titanium dioxide (P6$_{3}$/mmc, hexagonal), 2 GPa / PBEsol / average volume per atom 23.7 Å3/atom; vs measured: TiO2 (P42/mnm) at ambient pressure: volume 10.41 Å³/atom (diffraction)
CdO$_{8}$Sc$_{4}$Sr (P-31m, trigonal) / HSE06 / average volume per atom 16.4 Å3/atom
CsHgLiTe$_{2}$ (I-4m2, tetragonal) / PBEsol / average volume per atom 32.6 Å3/atom
In5C3N (P63mc), +1.5% biaxial strain in the (10-10) plane / PET-OMAD-S (machine-learned potential) / average volume per atom 17.0 Å3/atom
Fe$_{4}$Ge$_{4}$Hf$_{2}$Zr (Immm, orthorhombic) / r2SCAN (remark: doubtful) / average volume per atom 15.5 Å3/atom
vanadium arsenide (I4$_{1}$md, tetragonal) / r²SCAN+rVV10 / average volume per atom 14.9 Å3/atom
B$_{4}$GaN$_{3}$P$_{2}$ (R3m, rhombohedral) / PBEsol / average volume per atom 9.3 Å3/atom
F$_{6}$Ge$_{4}$S (R3, rhombohedral) / rev-vdW-DF2 / average volume per atom 17.3 Å3/atom